Computed values

Formula, Symmetry, System, Theory, Remark, Result, lab value
In3GaSe3S, #156, "I(Se) (site 2 of 3), site fraction 1/12", r2SCAN+D3(BJ), "doubtful: the moment doesn't fit the electron count, so bands are partly filled on this k-mesh", total magnetic moment per cell 0.778 μB; maximum spin magnetic moment on a single atom 0.062 μB, -
orthorhombic calcium dichloride, #58, -, MACE-MPA-0 (machine-learned potential), doubtful, average volume per atom 29.3 Å^3/atom, volume = 28.09 Å³/atom (diffraction)
HfSSe, #156, "ultrathin sheet, thickness of 3 layers", PBE+D3(BJ), -, ionization energy 5.67 eV, -
Ge3Si3N8, #166, "neutral Si(Ge), 28-atom cell, chemical potentials of the pure elements", DFT (PBE), -, E_f -2.52 eV, -
Ce2NiSi3 (cerium nickel silicide), #187, "(11-20) surface plane, d_slab = 8.1 Å", MACE-MPA-0 (machine-learned potential), -, surface formation energy 1.25 J m-2, -
HfMoC (hafnium molybdenum carbide), #156, -, PET-OMat-S (machine-learned potential), -, modulus of rigidity (Hill average) 82.86 GPa; Young's modulus (Voigt–Reuss–Hill average) 218.1 GPa; elastic tensor component C11 360.8 GPa; elastic tensor component C12 106.3 GPa; elastic tensor component C13 124.4 GPa; elastic tensor component C33 348.5 GPa, -
In2Ga3PAs4, #160, -, DFT (PBEsol), -, ΔE_f -0.25 eV per atom, -
Sn2GeSe6, #162, "ultrathin sheet, 1 monolayer", HSE06@PBE, -, ionization energy 6.25 eV, -